When MoN₄Zn₃ (I-42m) is calculated with r2SCANh, the volume is 12.0 A^3/atom. As measured, MoN4Zn3 (Pmn21) has a volume of 12.33 Å³/atom (295 K, diffraction).

We ran r2SCAN+U on Mn₂O₆Pt (P4₂/mnm) and found that its theoretical density is 7.57 g/cc.